Calculated properties

With r2SCAN, we obtain for Al<sub>2</sub>Sr<sub>3</sub>N<sub>4</sub> in Pnna a magnetization M of 0.00 Bohr magnetons per atom. With AMSET (r²SCAN's bands fitted to HSE06's, with spin-orbit coupling), we obtain for sulvanite-type TaCu<sub>3</sub>Se<sub>4</sub> (temperature: 300, bands: hse06, carriers: electrons, doping: 19) a POP share of the total electron scattering rate at 300 K (pure crystal) of 62 %, a polar optical phonon scattering rate of electrons in the pure crystal at 300 K of 9.7 per ps and an AMSET thermopower at n = 10¹⁹ cm⁻³ and T = 300 K of -464 μV K⁻¹. With r2SCAN, we obtain for Pt<sub>3</sub>Mg<sub>4</sub>Sb<sub>4</sub> in I-42m an E<sub>f</sub> of -0.67 eV per atom. Calculations on IrNaSi in P2<sub>1</sub>3 with r2SCAN yield a ρ of 6.42 g/cc, an energy relative to competing phases of 379 meV atom⁻¹, an energy of cohesion of 4.47 eV per atom and a DOS at the Fermi level of 0.30 per eV per atom. With a calculation of effective masses (r²SCAN on HSE06's structure, without spin-orbit coupling), we obtain for PtGeS in Pca21 a hole effective mass in the lightest direction of 0.31 mₑ, a m<sub>h</sub>* along the heaviest direction of 0.72 mₑ, an energy separation between the highest and second-highest valence bands at the VBM k-point of 0.52 eV, a minimum energy separation to the next conduction band for states near the CBM of 0.34 eV, a minimum splitting between the top two valence bands near the VBM of 0.00 eV and a maximum electron or hole effective mass over all directions (r2SCAN) of 0.72 mₑ. Calculations on BaTl<sub>2</sub>I<sub>4</sub> in I4/mmm with r²SCAN+rVV10 (remark: without LO-TO splitting) yield a highest-frequency Γ mode without LO–TO splitting of 90 cm-1. Calculations on CuLaO<sub>3</sub> in R-3c with r2SCAN yield an E<sub>f</sub> of -2.27 eV per atom. Calculations on AlPdMg in Pnma with PBE yield an E<sub>f</sub> of -0.64 eV per atom. With HSE06, we obtain for RaB<sub>2</sub>C<sub>2</sub> in I4/mcm a computed smallest valence-to-conduction band separation at the same k-point of 0.90 eV. With PBEsol, we obtain for ThHg3 in P63/mmc an E<sub>f</sub> of -0.35 eV per atom. Calculations on Cd<sub>2</sub>LiBrCl<sub>4</sub> in Cm with TASK yield a computed min. direct gap minus E<sub>g</sub> (TASK mGGA) of 0.16 eV. Calculations on Ga<sub>4</sub>Zn<sub>4</sub>Ca<sub>7</sub> in Immm with r²SCAN+rVV10 yield a magnetization M of 0.00 Bohr magnetons per atom. Measurements on CdP2 (P43212) find a refractive index of 3.281 (single crystal, at 632.8 nm, along c, 293 K). With r²SCAN, of the electrons alone, at long wavelengths, we obtain for CdP2 in Pna21 a birefringence magnitude of 0.120 and an index of refraction (n) of 2.962. With HSE06, we obtain for Li4(BH4)(NH2)3 in I213 a computed smallest valence-to-conduction band separation at the same k-point of 5.30 eV. Calculations on AuPd<sub>3</sub>H in Pm-3m with PBE yield an E<sub>f</sub> of -0.09 eV per atom. Calculations on Sn<sub>2</sub>PbGeS<sub>4</sub> in Cm with r2SCAN yield an average volume per atom of 26.1 Å3/atom. With r2SCAN, we obtain for CsMoO<sub>6</sub>As in Fddd (temperature: 300) a largest eigenvalue of κ<sub>lat</sub> (r2SCAN, phonon BTE, T = 300 K) of 1.09 W/(m·K), an isotopically pure average lattice thermal conductivity at 300 K (r2SCAN, BTE) of 0.93 W/(m·K), a four-phonon contribution to the total scattering rate of heat-carrying phonons at 300 K (BTE, r2SCAN) of 36 % and a mean free path above which phonons carry half of the heat at 300 K (Boltzmann transport, r²SCAN) of 3.9 nm. Calculations on Al<sub>4</sub>Ir<sub>3</sub>Rh in P4/mmm with r2SCAN yield an E<sub>f</sub> of -1.07 eV per atom. Calculations on ScCl2 in R3m with PBEsol (remark: the magnetic order is undecided) yield a largest local moment of 0.49 μ_B, a saturation magnetic polarisation J<sub>s</sub> of 0.16 T, a magnitude of the spin polarization at the Fermi level of 40 % and an energy of the lowest non-ferromagnetic order relative to the ferromagnetic state of 1 meV per magnetic atom. When ScCuO2 (R-3m) is measured, the optical gap is 3.88 eV (3-layer polytype, powder, UV-vis absorption spectra). Calculations on 3R-ScCuO<sub>2</sub> with HSE06 yield a computed energy gap of 3.60 eV. With r2SCAN, we obtain for PdSrP in P6<sub>3</sub>/mmc an E<sub>f</sub> of -1.12 eV per atom. Calculations on WSrBa<sub>2</sub>O<sub>6</sub> in C2/m with HSE06 yield a computed energy gap of 4.32 eV. With r2SCAN, we obtain for ZnGeN2 in Pmc21 a magnetization M of 0.00 Bohr magnetons per atom. Calculations on Al<sub>2</sub>ZnLi<sub>2</sub>O<sub>5</sub> in Cc with PBEsol yield a magnetization M of 0.00 Bohr magnetons per atom. With r2SCAN, we obtain for Ti<sub>3</sub>Ge<sub>2</sub> in P4/mbm a magnetization M of 0.00 Bohr magnetons per atom. Calculations on KNa<sub>2</sub>Nb<sub>2</sub>O<sub>14</sub>P<sub>3</sub> in Cc with r2SCAN yield a computed energy gap of 2.14 eV. Calculations on Ba<sub>3</sub>O<sub>4</sub> in I4/mmm with r2SCAN yield an average volume per atom of 19.7 Å3/atom. Calculations on KN3 in Pnnm with r²SCAN+rVV10 yield a magnetization M of 0.00 Bohr magnetons per atom. Calculations on ScHgCl<sub>4</sub> in P-1 with HSE06 yield a computed energy gap of 3.68 eV. With r2SCAN, we obtain for PbBi2Ta2O9 in I4/mmm an E<sub>f</sub> of -2.24 eV per atom. Calculations on YLiSb<sub>2</sub> in P4/nmm with PBEsol yield a room-temperature resistivity of 25.7 uOhm cm. With r2SCAN, we obtain for Sn<sub>5</sub>Ru<sub>4</sub>Ni<sub>2</sub>Y<sub>3</sub> in Immm a spin polarization of the current (negative for minority spin) of 0.0 %, an ω<sub>p</sub>,min over all directions of 2.47 eV, a max. eigenvalue of the ω<sub>p</sub> tensor of 2.71 eV, a ρλ product of 21.8 10⁻¹⁶ Ω m², a (ρλ)_min (best transport axis) of 18.7 10⁻¹⁶ Ω m² and a ρλ figure of merit along the least favorable axis of 24.4 10⁻¹⁶ Ω m².